Simulation summary

Compound & Symmetry & measured & Theory & Remark & Highest Γ-point phonon frequency [1/cm] \\
\hline
BN3Sr3 & P4/mmm, #123 & - & r2SCAN meta-GGA & without LO-TO splitting & 1697 \\
thallium gallium selenide & I4/mcm, #140 & - & r²SCAN+rVV10 & without LO-TO splitting & 276 \\
AlO6TaV & P42nm, #102 & - & r²SCAN+U & has imaginary modes; without LO-TO splitting & 866 \\
Ba2IrO6Sr & Fm-3m, #225 & - & PBEsol+U & without LO-TO splitting & 740 \\
GaInO6Zn3 & R3m, #160 & - & r2SCAN meta-GGA & without LO-TO splitting & 638 \\
Cu3Ni & Cmmm, #65 & - & r2SCAN meta-GGA & without LO-TO splitting & 278 \\
YMnGaO5 & Pbam & - & r²SCAN+U & without LO-TO splitting & 778 \\
Cr2GeSe6V & R3, #146 & - & r2SCAN meta-GGA & has imaginary modes; without LO-TO splitting & 256 \\
NaCHN4·H2O & Pmma, #51 & - & r²SCAN+rVV10 & without LO-TO splitting & 3384 \\
MgSe2Sn & R-3m, #166 & - & r2SCAN meta-GGA & without LO-TO splitting & 229 \\
Mn2NbSe6 & C2/m, #12 & - & r²SCAN+rVV10 & without LO-TO splitting & 278 \\
CoO6PdY2 & P21/c, #14 & - & r²SCAN+U & without LO-TO splitting & 591 \\
CsIOF4 & Pnma & - & r2SCAN meta-GGA & without LO-TO splitting & 893 \\
B1 lead monotelluride & - & highest zone-centre phonon 18 cm⁻¹ (rock salt, 5 K, optical spectroscopy) & r²SCAN+rVV10 & without LO-TO splitting & 33 \\
NiO6TeZn2 & C2/c, #15 & - & r²SCAN+U & has imaginary modes; without LO-TO splitting & 722 \\
La4NiO8 & Cmmm, #65 & - & r²SCAN+U & has imaginary modes; without LO-TO splitting & 674 \\
C4IrSc3 & Immm, #71 & - & r2SCAN meta-GGA & has imaginary modes; without LO-TO splitting & 1088 \\
O5PW & P212121, #19 & - & r²SCAN+U & without LO-TO splitting & 1261 \\
Ag3F7Ni & C2/m, #12 & - & PBEsol+U & has imaginary modes; without LO-TO splitting & 479 \\
CaO6PdPt2 & Cmmm, #65 & - & r2SCAN meta-GGA & without LO-TO splitting & 673 \\
Zn3GeTe2F6 & C2 & - & r2SCAN meta-GGA & without LO-TO splitting & 640 \\
calcium metatantalate & P-31m, #162 & - & r2SCAN meta-GGA & has imaginary modes; without LO-TO splitting & 760 \\
Sr2P7I & P213 & - & r²SCAN+rVV10 & without LO-TO splitting & 465 \\
SrMn2(PO4)2 & P-1 & - & r²SCAN+U & without LO-TO splitting & 1180 \\